First-principles data

Formula; Symmetry; System; observed; Functional; Remark; Result
TaWMo₂Si₂Ge₆; Imm2, #44; -; -; v2-sregTM; -; DOS within ~0.4 eV of EF 0.291 states/eV per atom
C5H8N4O4; Cc; at 4 GPa; -; SevenNet-0+D3(BJ) (machine-learned potential); "doubtful: it relaxed to a cell whose proportions differ from the given one's by over 8%; without LO-TO splitting"; ω_max(Γ) 3402 cm⁻¹
AgZnGaS₃; Cm, #8; -2% (001) biaxial strain; -; HSE06; -; volume 20.7 Å3/atom
Sr2P2O2Se3; C2/m; -; -; r2SCAN; -; enthalpy of formation -1.61 eV atom⁻¹
URuGa5; P4/mmm; +3.6% shear strain between [110] and [001]; -; r2SCAN; not the ground state; "DOS within ~0.2 eV of EF 0.501 states/eV per atom; spin polarization ratio near the Fermi energy 23.42 %; max. atomic spin moment ms 2.192 μ_B"
Sn3O; R32; -; -; MACE-MPA-0 (machine-learned potential); doubtful: it relaxed to a cell whose proportions differ from the given one's by over 8%; volume 24.0 Å3/atom
HfNiGeSi; P4/nmm, #129; -; -; HSE06; -; DOS within ~0.2 eV of EF 0.353 states/eV per atom
CuNi₅Zn₂; I4/mmm, #139; -; -; r2SCAN; -; "DOS within ~0.2 eV of EF 0.770 states/eV per atom; spin polarization ratio near the Fermi energy -56.81 %; max. atomic spin moment ms 0.516 μ_B"
In₅AlN₄P₂; P3m1, #156; -; -; r2SCAN; -; enthalpy of formation -0.18 eV atom⁻¹
Te; R-3; at 1 GPa; Te (P3121): band gap = 0.34 eV (at 10 K, by optical absorption, on a single crystal); rSCAN; -; calculated band-gap energy 0.75 eV
FeWO₄; P-1, #2; -; FeWO4 (ferberite, P2/c): density = 7.51 g/cm³ (natural mineral); r2SCAN; -; "density ρ 7.645 g/cm³; avg. NN distance rNN 1.894 angstrom; unit-cell parameter a 4.678 angstrom; b-axis length 4.959 angstrom; lattice constant c 5.686 angstrom; average distance from the Fe site to its 4 nearest neighbors 2.075 angstrom"
Mn₇Ru; Im-3m, #229; -; -; MACE-MPA-0 (machine-learned potential); -; lowest zone-centre optic mode frequency (negative when imaginary) -41.24 cm⁻¹
NaGeBiTe₃; P3m1, #156; +2% uniaxial deformation along [0001]; -; rMGGAC; -; hole effective mass (harmonic mean over directions) 0.561 mₑ
Mn₂CuIn; F-43m, #216; -; -; SevenNet-l3i5 (machine-learned potential); -; volume 14.8 Å3/atom
Ti₂MoNi; Fm-3m, #225; -; -; rSCAN; -; "DOS within ~0.2 eV of EF 0.487 states/eV per atom; Fermi velocity averaged over the Fermi surface 3.497 10⁵ m/s"
TiCo₂PtAl₂; Amm2, #38; -; -; PBEsol; -; volume 12.8 Å3/atom
CTe₂; Pbcn, #60; pressurized to 1.5 GPa; -; LDA; -; lowest zone-centre optic mode frequency (negative when imaginary) 18.54 cm⁻¹
CsNiIrCl₆; P312, #149; -; -; PBEsol+SOC; -; "max. atomic spin moment ms 1.400 μ_B; maximum absolute local orbital moment 0.125 μ_B"
Ga₂Al₂NAs₃; P-4m2, #115; +0.75% (001) biaxial strain; -; PBEsol; -; "median energy of optical excitations 4.133 eV; strain energy 0.852 meV/atom; average in-plane stress (σxx + σyy)/2 (tensile > 0) 0.947 GPa"
PdGaSn; R3m; -; -; LDA; doubtful: it includes the strain energy of another functional's geometry; enthalpy of formation -0.22 eV atom⁻¹
BaNiCu₂; R3m, #160; -; -; MACE-MPA-0 (machine-learned potential); without LO-TO splitting; ω_max(Γ) 212 cm⁻¹
alpha-GeTe; R3m; -; -; r2SCAN; -; calculated minimum direct band gap 0.841 eV
C₆H₁₀S₆; C2, #5; pressurized to 6 GPa; -; r2SCAN+D4; -; average electron effective mass 1.47 mₑ
Hf₂VS₂Se₄; Cm, #8; lattice fixed to that of Hf₂TaS₂Se₄; -; rev-vdW-DF2; -; "DOS within ~0.2 eV of EF 0.499 states/eV per atom; spin polarization ratio near the Fermi energy 81.47 %; max. atomic spin moment ms 1.167 μ_B"